DFT results

GW (G0W0 from PBEsol) run on BAlN₂ [P4̄m2] finished: computed minimum direct band gap = 4.537 eV
PBEsol run on RuIn3 [P42/mnm], +1.2% biaxial strain in the (001) plane finished: computed minimum direct band gap = 0.590 eV
r2SCAN run on Sr₂HfSnO₆ [P4/mmm], at 4 GPa finished: computed minimum direct band gap = 3.854 eV
HSE06 run on h-BN [P6₃/mmc] finished: computed minimum direct band gap = 4.811 eV; vs lab value: BN (hexagonal (h-BN), P63/mmc): smallest direct gap = 6.45 eV (film, doped, 300 K, photocurrent excitation spectroscopy)
LDA run on HfO₂ [P4₂/nmc], -1% biaxial strain in the (001) plane finished: computed minimum direct band gap = 4.548 eV; vs lab value: unstrained HfO2 (phase not stated): smallest direct gap = 5.9 eV
PBE run on TiSiO₄ [C2], on the lattice of SnSiO4 finished: computed minimum direct band gap = 3.988 eV
r²SCAN+D3(BJ) run on Bi₂OTe₂ [P4/nmm], on the lattice of Bi2OSe2 finished: computed minimum direct band gap = 0.543 eV
PBE0@PBE run on demicheleite-(Br) (BiSBr) [Pnma], +2.25% uniaxial strain along [010], other dimensions held finished: computed minimum direct band gap = 3.357 eV; vs lab value: BiSBr (Pnma): smallest direct gap = 2.25 eV (nanostructure, optical absorption)